At the DFT (PBEsol) level, CuInSn (P4_2/mmc) shows a lowest optical phonon at the zone centre (negative if imaginary) of 64.59 cm⁻¹, a resistivity from phonons at 300 K (in the basal plane) of 7.291 μΩ cm, a resistivity from phonons at 300 K (along c) of 8.119 μΩ cm, an electron-phonon coupling constant λ of 0.389 and an electrons' mean free path at 300 K of 13.74 nm.
According to DFT (PBEsol), V6CuNi (Pm-3) has a lowest optical phonon at the zone centre (negative if imaginary) of 154.1 cm⁻¹.
At the HSE06 hybrid DFT level, Mg2Cd4ZnTe7 (R3m) shows a calculated smallest direct gap of 1.819 eV.
At the MACE-MPA-0 (machine-learned potential) level, Au2GeS3 (Cc) shows a shear modulus (Hill average) of 8.48 GPa, a Young's modulus (Hill average) of 22.54 GPa, a Poisson's ratio (Hill average) of 0.329, a longitudinal speed of sound in a polycrystal of 2.283 km/s, a transverse speed of sound in a polycrystal of 1.153 km/s and an elastic Debye temperature of 132.7 K.
According to r2SCAN meta-GGA, ZnGa3Al4 (Imm2) (remark: doubtful: it includes the strain energy of another functional's geometry) has a formation energy of 0.11 eV/atom.
According to DFT (PBEsol), IrCo7 (Fm-3m) has a formation energy of 0.04 eV/atom.
At the DFT-LDA level, Ta2TiWC2 (P3m1) (remark: doubtful: it includes the strain energy of another functional's geometry) shows a formation energy of -0.53 eV/atom.
According to HSE06 hybrid DFT, PtFe2Ni (R-3m) has a density of states within about 0.2 eV of the Fermi level of 0.667 states/eV per atom, a spin polarisation near the Fermi level of -62.86 % and a largest spin moment on one atom of 3.461 μB.
According to DFT (PBEsol), TaNbWCu3 (Pm) has a lowest optical phonon at the zone centre (negative if imaginary) of 62.02 cm⁻¹, an electron-phonon coupling constant λ of 0.612 and an electrons' mean free path at 300 K of 4.359 nm.
At the HSE06 hybrid DFT level, YTaN2 (R-3m) shows a density of states within about 0.2 eV of the Fermi level of 0.272 states/eV per atom, a mean Fermi velocity of 7.199 10⁵ m/s, a shear modulus (Hill average) of 158.3 GPa, a Young's modulus (Hill average) of 394.9 GPa, an elastic constant C11 of 455.9 GPa and an elastic constant C12 of 143.5 GPa.
According to DFT-LDA, Hg3MoN4 (Pmn2_1) has a mean electron effective mass of 1.25 m_e.
According to vdW-DF-cx, In3AlSb2As2 (C2) (remark: doubtful: the gap is so narrow that the bands may be crossed or inverted) has a calculated smallest direct gap of 0.066 eV.
According to DFT-LDA, zircon-type bismuth orthovanadate (+2.25% biaxial strain in the (001) plane) has a volume of 14.4 Å³/atom. As measured, unstrained BiVO4 (I41/amd) has a volume of 14.63 Å³/atom (diffraction).
At the PET-MAD-S 1.6 (machine-learned potential) level, K2Na2SeTe (P4mm) shows a bulk modulus of 21 GPa.
At the r2SCAN meta-GGA level, TaCuZn2 (P4mm) shows a density of states within about 0.2 eV of the Fermi level of 0.382 states/eV per atom, a mean Fermi velocity of 6.846 10⁵ m/s, a Drude plasma energy (mean over directions) of 6.196 eV, a Drude plasma energy (in the basal plane) of 6.702 eV, a Drude plasma energy (along c) of 5.033 eV and a resistivity times mean free path, ρλ (mean over directions) of 9.950 10⁻¹⁶ Ω m².
At the DFT (PBEsol) level, Hf2GaSb3 (P-4m2) (at 6 GPa) (remark: without LO-TO splitting) shows a highest zone-center phonon frequency of 223 cm-1.